DFT results

Task: estimate the DD-r2SCANH with spin-orbit coupling result for ordered Ga<sub>1.5</sub>Al<sub>0.5</sub>O<sub>3</sub> [R-3].
Answer: computed band gap E<sub>g</sub> 6.21 eV
In the lab, Ga1.5Al0.5O3 (alloy, monoclinic beta, C2/m) shows a band gap of 5.15 eV (film, XPS energy loss onset).

Task: estimate the DFT-r2SCAN result for CaSiN [P-3m1].
Answer: magnetic moment per atom 0.00 μB per atom

Q: What does DFT-r2SCAN give for H at an interstitial site in Sr<sub>2</sub>AuGe<sub>2</sub> [C2/m]?
A: The E<sub>b</sub> of one added H atom is 0.10 eV, the volume change on inserting one H atom is -1.3 Å³ and the total magnetic moment of the cell with one extra H atom relative to the pristine cell is 0.00 Bohr magnetons.

Task: estimate the DFT-r2SCAN result for Bf-TiB.
Answer: shear modulus μ 203 GPa and modulus of elasticity in tension 463 GPa
Experimentally, TiB (Pnma) has a Young's modulus of 467 GPa (whisker).